r²SCAN run on AsRhSe (space group Pbca) finished: net magnetic moment = 0.0 μB per atom
r²SCAN run on EuIn₄Ni (space group Cmcm) finished: bulk modulus = 62 GPa
HSE06 run on MgO₂Zn (space group Pna2₁) finished: theoretical band gap = 3.9 eV [observed: MgO2Zn (alloy, P63mc): band gap 4.5 eV (film)]
r²SCAN run on Ni₂RhY₆ (space group Immm), (111)-oriented surface, non-spin-polarized (remark: perhaps lowered by a distortion) finished: surface energy = 1.2 J/m²
HSE06+D3 run on Bi₂SbTe₃ (space group P-3m1) finished: bulk modulus in HSE06 = 47 GPa, shear modulus in HSE06 = 29 GPa, Young's modulus in HSE06 = 71.8 GPa
r²SCAN run on Mg8V5O16 (space group P1) finished: shear modulus = 90 GPa, Young's modulus = 228 GPa
derived from G0W0 from HSE06 run on HgTe₄Zn₃ (space group Pmn2₁) finished: widening of HSE06's gap by G0W0 = 0.37 eV
r2SCAN+U run on O₉ScV₃ (space group C2/c) finished: bulk modulus = 34 GPa